DFT results

Within PBEsol, strontium tantalum oxide (Sr6TaO8) (space group Fm-3m) is found to have a K0 of 86 GPa.

Within HSE06, the Zr-Mn compound ZrMn2 (space group Fd-3m) (remark: doubtful: it includes the strain energy of another functional's geometry) is found to have a formation energy of 0.32 eV per atom. Measurements on ZrMn2 (P63/mmc) find a formation enthalpy of -74.1 kJ/mol (powder, high-temperature direct synthesis calorimetry).

Within PBEsol+D3(BJ), Ag2SiS3 (space group Cc) (remark: doubtful: it includes the strain energy of another functional's geometry) is found to have a formation energy of -0.39 eV per atom.

tungsten titanium molybdenum telluride (W2TiMoTe8) (space group P3m1) (uniaxial strain ε = -0.8% along [1-100]) was studied in r2SCAN+rVV10, where its a-axis length equals 3.572 Å, its c lattice constant equals 28.33 Å, its theoretical density equals 8.088 g/cm³, its average nearest-neighbor distance equals 2.733 Å, its shortest Mo–neighbor distance in the first coordination shell equals 2.725 Å and its longest Mo–X distance (X = first-shell neighbor) equals 2.734 Å.